{"compound": "tetragonal PbTiO3", "space_group": "P4mm", "method": "DFT (PBEsol)", "remark": "doubtful", "static dielectric constant": 77.7, "measured": "static permittivity = 200 (perovskite, approximate value)"}
{"compound": "InAlP2", "space_group": "P-4m2", "method": "DFT-LDA", "formation energy [eV per atom]": -0.41}
{"compound": "CaHfMn4Si4", "space_group": "C2/m", "method": "DFT (PBE)", "density of states within about 0.2 eV of the Fermi level [states/eV per atom]": 0.510, "spin polarisation near the Fermi level [%]": 12.64, "largest spin moment on one atom [μB]": 1.827}
{"compound": "MoSe₂", "system": "2D slab, on the lattice of MoS2", "method": "HSE06 hybrid DFT", "ionization potential [eV]": 5.58}
{"compound": "MoS₂Se₂W", "space_group": "Cm", "system": "+1.2% shear strain between [010] and [001]", "method": "GFN1-xTB (tight binding)", "remark": "doubtful: it relaxed to a cell whose proportions differ from the given one's by over 8%", "calculated band gap [eV]": 1.30, "measured": "MoS2Se2W (alloy, P63/mmc): optical gap = 1.74 eV (nanostructure, UV-Vis absorbance)"}
{"compound": "AlAsCo₂La₂", "space_group": "P4mm", "method": "DFT (PBE)", "formation energy [eV per atom]": -0.60}
{"compound": "AlAsGa₃P₃", "space_group": "Cm", "system": "-1.5% uniaxial strain along [010]", "method": "DFT (PBEsol)", "lattice constant a [Å]": 12.92, "lattice constant b [Å]": 3.832, "lattice constant c [Å]": 6.765, "density [g/cm³]": 4.065, "mean distance to the nearest neighbour [Å]": 2.361, "shortest distance from Ga to its first shell of neighbours [Å]": 2.345}
{"compound": "O₄SiTi", "space_group": "F-43m", "method": "r2SCAN meta-GGA", "formation energy [eV per atom]": -3.11}